When Cs2ZnCo2Te4 in P4_2/nnm, tetragonal is calculated with a study of an altermagnet's splitting in HSE06 (with r²SCAN+rVV10's k-mesh correction) (remark: from a coarse k-mesh), the mean altermagnetic splitting in HSE06 is 0.099 eV. When Co3TeO6 in R3, rhombohedral is calculated with r²SCAN+U+rVV10, the density is 6.21 g/cm³. We ran r²SCAN on LuIn4 in C2/m, monoclinic (NM calculation) and found that its shear modulus is 24 GPa and its Young's modulus is 63 GPa. We ran r²SCAN+rVV10 on KHgAs in P63/mmc and found that its volume is 29.0 Å³/atom. As measured, it has a volume of 29.24 Å³/atom (diffraction).